B1 Ga1 Sb2 [R3m, #160], (11-20) surface plane, thickness t = 4.0 Å
functional: r2SCAN meta-GGA
E_vac − E_CBM: 4.10 eV

orthorhombic GeSe, two-dimensional structure, 1-layer
functional: DFT (PBE)
E_vac − E_CBM: 3.35 eV
measured: GeSe (Pnma): electron affinity = 4.27 eV (ionisation energy less the band gap)

Ga2 N1 P1 [R3m, #160], (11-20) surface plane, thickness t = 7.0 Å
functional: DFT (PBEsol)
E_vac − E_CBM: 4.30 eV

rhombohedral MoS2, two-dimensional structure, 2 monolayers
functional: PBE+D3(BJ)
remark: doubtful
E_vac − E_CBM: 4.11 eV
measured: MoS2 (P63/mmc): electron affinity = 4 eV

Pb1 Se1 [Cmcm, #63], two-dimensional structure, 3 monolayers
functional: rev-vdW-DF2
E_vac − E_CBM: 3.66 eV
measured: Pb1 Se1 (Fm-3m): electron affinity = 4.2 eV

Ga1 In1 N2 [P3m1, #156], (11-20) surface plane, thickness t = 6.7 Å
functional: r2SCAN+D4
E_vac − E_CBM: 4.44 eV

GaAl4As5 [Cm], (010) surface, 6.0 Å film
functional: HSE06@PBE
E_vac − E_CBM: 4.70 eV

3R-MoSe2, two-dimensional structure, 1-layer
functional: DFT (PBE)
E_vac − E_CBM: 3.70 eV

In1 N2 Sc1, (11-20) slab, roughly 7 Å in thickness, outermost Sc sites occupied by Y
functional: r2SCAN meta-GGA
E_vac − E_CBM: 2.77 eV

C3 Ge1 Si4 [Cm, #8], (010) surface plane, thickness t = 8.0 Å
functional: DFT (PBEsol)
E_vac − E_CBM: 4.29 eV

AlSb [F-43m], (110) surface, 4.4 Å film
functional: DFT (PBEsol)
E_vac − E_CBM: 3.81 eV
measured: electron affinity = 3.65 eV (single crystal, (110) face, photoelectric threshold minus gap)

Cd1 Cl4 Ni1 [C2/m, #12], two-dimensional structure, 1-layer
functional: HSEsol
E_vac − E_CBM: 4.37 eV

H2 Mg2 O3 [P-3m1, #164], two-dimensional structure, 2 monolayers
functional: HSE06@PBE
E_vac − E_CBM: 0.81 eV

ZrTiSn2S8, sheet
functional: r2SCAN+rVV10
E_vac − E_CBM: 6.33 eV

Al1 In1 O3 [R3c, #161], (11-20) surface plane, thickness t = 7.7 Å
functional: vdW-DF-cx
E_vac − E_CBM: 4.85 eV

MgHf2O5 [Cmcm], (001) surface, 10.5 Å film
functional: DFT (PBE)
E_vac − E_CBM: 1.87 eV

Ga1 In1 S1 Se1 [R3m, #160], two-dimensional structure, 3 monolayers
functional: PBE+D3
remark: doubtful: the cell may not be fully relaxed
E_vac − E_CBM: 4.84 eV

Cu4 S4 Ti1 [I-42m, #121], (001) surface plane, thickness t = 21.4 Å
functional: DFT (PBE)
E_vac − E_CBM: 4.59 eV

Ge3 S1 Se1 Te1 [Cm, #8], (010) surface plane, thickness t = 4.0 Å
functional: HSE06@PBE
E_vac − E_CBM: 3.87 eV

PtS2 [P-3m1], sheet, 3 layers
functional: DFT (PBE)
E_vac − E_CBM: 4.78 eV

B1 PbTe, (001) surface plane, thickness t = 19.3 Å
functional: DFT (PBE)
E_vac − E_CBM: 3.71 eV
measured: PbTe (Fm-3m): electron affinity = 4.6 eV (photoemission)

α-cristobalite SiO2 [P41212, #92], (001) surface plane, thickness t = 7.0 Å
functional: PW91
E_vac − E_CBM: 4.51 eV
measured: SiO2 (amorphous): electron affinity = 0.9 eV (300 K, approximate)

galena (PbS), (110) surface plane, thickness t = 8.5 Å
functional: DFT (PBE)
E_vac − E_CBM: 3.25 eV
measured: PbS (Fm-3m): electron affinity = 4.6 eV (300 K)

Ge4SSeTe2 [Pm], sheet, 1 layer
functional: HSE06@PBE
E_vac − E_CBM: 3.53 eV